First-principles data

formula, space group, system, theory, remark, result, observed
trigonal Hg₂Cd₄SeTe₅, P3m1, -, GGA-PBEsol, -, bulk modulus 42 GPa, -
tetragonal CaFe₂Si₂, I4/mmm, -1% axial strain in the [100] direction, HSE, doubtful, "energy relative to the unstrained cell 0.559 meV/atom; uniaxial stress, positive in tension -1.057 GPa", -
Y2HfP3, I4/mmm, -, r²SCAN, -, density of states within about 0.4 eV of the Fermi level 0.245 states/eV per atom; highest zone-centre vibration of the computed cell 339.1 cm⁻¹, -
tetragonal LaIrSi₃, I4mm, -, r²SCAN, without LO-TO splitting, top optical phonon 381 cm⁻¹, -
In2PSb, R3m, at 3 GPa, r²SCAN+SOC, -, volume 29 Å³ per atom, -
2H-tungsten(IV) selenide, -, -, HSE06+D3, -, calculated smallest direct gap 2.039 eV, "smallest direct gap = 1.69 eV (as the energy of the A exciton, extrapolated to 0 K, by reflectance contrast spectroscopy, on a flake 20 nm thick)"
MgHgZn2Te2Se2, C2, -, GGA-PBEsol, doubtful, mean electronic relative permittivity 8.511; long-wavelength refractive index (mean over directions) 2.917, -
orthorhombic Zn₆SeSTe₄, I222, -, r²SCAN+rVV10, -, volume 23 Å³ per atom, -
Hf2Ir6C, Fm-3m, -, GGA-PBEsol, -, volume 14 Å³ per atom, -
tetragonal TaTiMo₃, I4mm, -, GGA-PBEsol, -, resistivity at 300 K 9 μΩ cm, -
trigonal TaVN, P3̄m1, -, HSE, doubtful: it includes the strain energy of another functional's geometry, energy of formation -0.9 eV per atom, -
orthorhombic Mg₃HgS₄, Cmmm, shear strain of +1.8% between the [100] and [010] directions, AM05, -, energy relative to the unstrained cell 0.768 meV/atom; shear stress 0.731 GPa, -